* Ba2SrTeS2 (space group Cm): TM hole mass (harmonic mean over directions) 0.530 m_e
* tetragonal ordered Ga0.75Al0.25P (space group P-4m2, #115), under biaxial strain of +1.5% in the (001) plane: PBEsol on HSE06 bands with spin–orbit coupling (remark: doubtful) electron mobility at 300 K (mean over directions) 375.9 cm²/(V s), electron mobility at 300 K (in the strained plane, on average) 536.2 cm²/(V s), electron mobility at 300 K (normal to the strained plane) 55.37 cm²/(V s)
* monoclinic PdSeO3 (palladium(II) selenite) (space group P21/m, #11), under biaxial strain of -0.8% in the (001) plane: r2SCAN+rVV10 (remark: doubtful: the result may have an error that comes from the set-up or the analysis) strain normal to the (001) plane 1.419 %
* Ti4NbCo5 (space group P4/mmm): r²SCAN net magnetic moment 0.55 μB per atom
* β-gallium monosulfide (space group P63/mmc, #194), initial symmetry P63/mmc: DFT-LDA formation energy -0.72 eV per atom [lab value: formation enthalpy -210 kJ/mol (298 K)]
* cubic Fe3Zn (space group Pm-3m, #221): GGA-PBEsol volume 11.4 Å³ per atom
* orthorhombic NbTaGe (space group Fmmm, #69): r²SCAN volume 17.3 Å³ per atom
* orthorhombic TiPt4Al (space group Cmmm, #65): r²SCAN lattice constant a 4.056 Å, lattice constant b 11.19 Å, lattice constant c 3.982 Å, density 15.72 g/cm³, mean distance to the nearest neighbour 2.623 Å, shortest distance from Pt to its first shell of neighbours 2.607 Å
* trigonal Ta2V2CN (space group P3m1, #156), same cell size and shape as Ta2Nb2CN: GGA-PBEsol computed band gap 0.00 eV
* monoclinic MoGaO3 (space group P21/m, #11): DFT-LDA (remark: not the ground state) largest spin moment on one atom 0.000 μB
* orthorhombic Al2S2Se (space group Imm2, #44): HSE computed smallest direct gap 2.168 eV
* monoclinic In3GaSe3S (space group Cm, #8), +1% strain applied along the [001] axis: rVV10 volume 28.7 Å³ per atom
* rhombohedral TlPF6 (thallous hexafluorophosphate) (space group R-3m, #166): GGA-PBEsol volume 15.0 Å³ per atom [lab value: TlPF6 (Pa-3): volume 15.64 Å³/atom (diffraction)]
* monoclinic Rh3PtGa2 (space group P2/m, #10), under biaxial strain of +3% in the (001) plane: HSE volume 14.3 Å³ per atom
* rhombohedral BaRhCu2 (space group R3m, #160): SOGGA11 formation energy -0.14 eV per atom
* ZnInGaSe4 (space group I-4): MACE-MPA-0 (machine-learned potential) volume 26.9 Å³ per atom